HSE06+D3 predicts that ε-InSe [P-6m2] (-3% uniaxial strain along [0001]) has a theoretical electronic band gap of 0.97 eV. In the lab, unstrained InSe (P-6m2) shows a band gap of 1.31 eV (4 K, near-band-edge photoluminescence peak).
r2SCAN meta-GGA predicts that Mg<sub>6</sub>HfO<sub>8</sub> (magnesium hafnium oxide) [#225] has an electron effective mass m* of 0.38 m_0.
MACE-MPA-0 (machine-learned potential) predicts that ε-Cu<sub>3</sub>Sn [#59] (remark: without LO-TO splitting) has a highest optical phonon frequency at Γ of 195 cm^-1.
DFT (PBEsol) predicts that ScZr<sub>2</sub>Al<sub>6</sub> intermetallic [#191] has a frequency of the lowest Γ-point optical mode (negative values denote imaginary frequencies) of 131.6 cm^-1.
r2SCAN meta-GGA predicts that Ca<sub>2</sub>NiN<sub>2</sub> (calcium nickel nitride) [#12] has a density of states within about 0.2 eV of the Fermi energy of 0.247 states/eV per atom.
r2SCAN meta-GGA gives MoIr3 [P63/mmc] (+0.75% biaxial strain in the (0001) plane) (remark: without LO-TO splitting) a highest optical phonon frequency at Γ of 217 cm^-1.
DFT (PBEsol) gives CaMoN<sub>2</sub> (calcium molybdenum nitride) [#194] a bulk modulus of 237 GPa.
r2SCAN+rVV10 gives BN [Fmm2] a mean atomic volume of 8.9 Å^3/atom. Experimentally, BN (F-43m) has a volume of 5.91 Å³/atom (diffraction).
r2SCAN meta-GGA predicts that SrNiCuGa intermetallic [#160] has an enthalpy of formation of -0.32 eV per atom.
HSE06+D3 predicts that VAsO<sub>5</sub> (vanadium(V) oxide arsenate) [#129] has a mean atomic volume of 12.8 Å^3/atom. Experimentally, VAsO5 (P21/c) has a volume of 11.92 Å³/atom (298 K, diffraction).
r2SCAN meta-GGA predicts that BeMn<sub>3</sub>Se<sub>4</sub> (beryllium manganese selenide) [#8] has a mean atomic volume of 22.9 Å^3/atom.
AM05 predicts that Na2LiRhH6 [P-3m1] (+1.6% biaxial strain in the (0001) plane, other dimensions held) (remark: without LO-TO splitting) has a highest optical phonon frequency at Γ of 1895 cm^-1.